Calculated properties

DFT (r2SCAN) predicts that hexagonal Fe12Ca2P7 (space group P-6) (remark: the magnetic order is undecided) has a net spin moment of 0.17 μ_B/atom. evGW0 from r2SCAN predicts that cubic CaSiO3 perovskite (space group Pm-3m) has a lowest direct quasiparticle bandgap at the evGW₀ level of 8.69 eV. DFT (r2SCAN) predicts that the (11-20) surface of SrAl2Si2 (space group P-3m1) has a surface energy γ of 0.84 J m-2. DFT (r2SCAN) gives RbSrCl3 (space group Pm-3m) a mass per unit volume of 2.58 g cm⁻³, a formation energy with respect to competing phases of 69 meV/atom and a cohesive energy of 3.84 eV atom⁻¹. DFT (r2SCAN) gives tetragonal CoLaGe3 (space group I4mm) a mass per unit volume of 7.43 g cm⁻³, a formation energy with respect to competing phases of -45 meV/atom, a cohesive energy of 4.63 eV atom⁻¹ and a total density of states (TDOS) at E_F of 0.35 per eV per atom. B3LYP-D3(BJ) energies with OrbMol vibrations in transition-state theory gives B(C(F)F)Cl2, 100 °C a log (base 10) of the selectivity factor for oxide of -5.53. DFT (PBE) predicts that cubic AcTe(100) (space group Fm-3m) has a work function of 2.64 eV. DFT (r2SCAN) predicts that CaYSi4N7 (space group P63) has a mass per unit volume of 3.73 g cm⁻³ and a cohesive energy of 5.93 eV atom⁻¹. r2SCAN+rVV10 predicts that tetragonal LuLaGe (space group P4/nmm) has a mass per unit volume of 7.90 g cm⁻³, a cohesive energy of 5.04 eV atom⁻¹ and a total density of states (TDOS) at E_F of 0.648 per eV per atom. r2SCAN+rVV10 predicts that monoclinic GaGe14VO32 (space group Cm) has a net spin moment of 0.00 μ_B/atom. VASP (PBEsol with hybrid band edges) predicts that GaAs, doped with 10^18.8 cm⁻³ Be, grown at 800 °C with anion share 1 (remark: in holes, at the solubility limit) has a log₁₀ of the upper limit on doping in cm⁻³ of 19.70. a hybrid's calculation of manganese's light (HSE06 ΔSCF on r2SCAN+U's structure, scaled to measurement) gives tetragonal Mg2Cs3F7 (space group I4/mmm) a Mn²⁺ emission energy of 2.23 eV. DFT (r2SCAN) gives LiSrF3 (space group Pm-3m) a heat of formation of -3.77 eV atom⁻¹. DFT (PBE) gives tetragonal Pt2CsP2(105) (space group I4/mmm) (remark: perhaps lowered by a distortion) a surface energy γ of 0.28 J m-2. DFT (PBEsol) gives trigonal ZrAg2Cl6 (space group P-31m) a mass per unit volume of 4.10 g cm⁻³. PET-MAD (on structures that it relaxed, not DFT) predicts that the (10-10) surface of Na2CuAg3 (space group P63/mmc) has a dissociative adsorption barrier of gas-phase NH3 (MLIP, on MLIP-relaxed structures) of 0.87 eV and a MLIP activation barrier E_a for dissociation of adsorbed NH3 at MLIP-optimized geometries of 1.44 eV. DFT (r2SCAN) predicts that tetragonal Th3Si2(211) (space group P4/mbm) has a surface energy γ of 1.36 J m-2. DFT (r2SCAN) gives Ac3Mg3Ni2Ag (space group P-62m) a mass per unit volume of 7.11 g cm⁻³, a cohesive energy of 3.30 eV atom⁻¹ and a total density of states (TDOS) at E_F of 0.646 per eV per atom. DFT (PBE) predicts that cubic La3Ba (space group Pm-3m) has a net spin moment of 0.00 μ_B/atom. VASP (PBEsol) predicts that Ge_(1−x)Si_x (x = 50%) doped with 10^19.5 cm⁻³ Ga and grown at 850 °C (remark: an upper limit) has a common logarithm of the compensating charge per cubic centimetre of 12. DD-r2SCANH predicts that BeSi2O5 (space group Ccc2) has a DD-r²SCANH direct–fundamental gap difference E_g,dir − E_g of 0.40 eV. r2SCAN+rVV10 gives orthorhombic SnPbBaF6 (space group Cmcm) a mass per unit volume of 5.77 g cm⁻³, a formation energy with respect to competing phases of 66 meV/atom and a cohesive energy of 4.62 eV atom⁻¹. DFT (PBEsol) predicts that tetragonal Fe2ErB2 (space group I4/mmm) has a mass per unit volume of 8.71 g cm⁻³ and a total density of states (TDOS) at E_F of 0.58 per eV per atom. DFT (r2SCAN) gives monoclinic PtLa2CaGe2 (space group C2/m) a theoretical band gap E_g of 0.00 eV.